Tc2CoNiO6 in R-3, rhombohedral
functional: r²SCAN+rVV10
atomic volume: 10.4 Å^3/atom

Rb9K28Cl37 in P-4m2
functional: r²SCAN+rVV10
atomic volume: 35.0 Å^3/atom

VPbO3 in P4mm, tetragonal
functional: r²SCAN+U
crystallographic density Dx: 7.42 g/cc

KAuO2 in Pmmm
functional: r²SCAN+rVV10
crystallographic density Dx: 7.24 g/cc
experiment: density = 7.06 g/cm³ (X-ray powder diffraction)

BeLi2S2 in Ibam, orthorhombic
functional: r²SCAN+rVV10
atomic volume: 14.6 Å^3/atom

SrRhF6 in R-3m
functional: r²SCAN
crystallographic density Dx: 4.81 g/cc
energy relative to competing phases: -57 meV per atom
E_coh per atom: 4.28 eV/atom

Ba2HgWO6 in Fm-3m
functional: HSE06
theoretical bandgap: 3.86 eV

Hg2As2O3 in I2_13, cubic
functional: HSE06+D3
atomic volume: 21.4 Å^3/atom

Y2Te3 in R-3m
functional: r²SCAN+rVV10
crystallographic density Dx: 5.39 g/cc
energy relative to competing phases: 74 meV per atom
E_coh per atom: 4.85 eV/atom

AcTlSe2 in Fm-3m, cubic
functional: r²SCAN+rVV10
net spin moment: 0.00 μB per atom

CrCo3AgS5 in R3m, rhombohedral
functional: r²SCAN
maximum magnetic moment on an individual atom: 2.74 μB
magnetic polarization J: 0.00 T
energy of the lowest non-ferromagnetic order relative to the ferromagnetic state: -122.6 meV per magnetic atom

Sr2Sb2O2Se3 in C2/m, monoclinic
functional: r²SCAN
theoretical bandgap: 0.94 eV
experiment: Sr2Sb2O2Se3 (P21/c): band gap = 1.72 eV (powder, diffuse reflectance)

AlTlLiF6 in P-31c, trigonal
functional: r²SCAN
crystallographic density Dx: 5.20 g/cc
energy relative to competing phases: 83 meV per atom
E_coh per atom: 4.42 eV/atom

HgCrO4 in Cmcm
functional: r²SCAN
theoretical direct gap Eg^dir: 1.75 eV

Ba2CeSnO6 in I4/m
functional: HSE06
theoretical direct gap Eg^dir: 4.26 eV

Ti5Mo2C3N4 in R3m
functional: r²SCAN
atomic volume: 9.8 Å^3/atom

Co2SrH6 in Pmma, orthorhombic, double counting: fixed, kelvin: 600
functional: PBEsol+DMFT at 600 K with a fixed double counting, paramagnetic
DMFT gap in the paramagnetic phase: 0.0 eV
m*/m_DFT from DMFT: 2.2
γ per formula unit (DMFT): 37.9 mJ/(mol K²)
largest long-time local moment (z component, paramagnetic DMFT): 0.6 μB
maximum instantaneous local moment along a single axis (DMFT): 1.47 μB

WCrO3F3 in R3, rhombohedral
functional: r²SCAN
net spin moment: 0.00 μB per atom

vacancy-ordered double perovskite cesium hafnium bromide, gap: HSE06, wavelength: 589, thickness: 500
functional: r²SCAN+rVV10 with independent particles and HSE06's gap, at long wavelengths
index of refraction n(λ → ∞) at the independent-particle level: 1.88
static birefringence Δn (IPA): 0.000

Mg2K3F7 in I4/mmm, tetragonal
functional: GW (G0W0 from r²SCAN)
theoretical bandgap: 11.48 eV

Mo3O8Cl2 in P1, triclinic
functional: r²SCAN+rVV10
heat of formation: -1.89 eV/atom

chromium vanadate (CrVO4) in Pnma, orthorhombic
functional: r²SCAN+U
largest altermagnetic band splitting: 0.09 eV
average altermagnetic (AM) splitting of opposite-spin bands: 0.015 eV
energy of the lowest non-altermagnetic order relative to the lowest altermagnetic order: 0.4 meV per magnetic atom

HgRb2Te in Fm-3m, cubic
functional: r²SCAN
heat of formation: -0.91 eV/atom

trivanadium heptoxide (V3O7) in P2_1/m, monoclinic
functional: r²SCAN+U
atomic volume: 14.4 Å^3/atom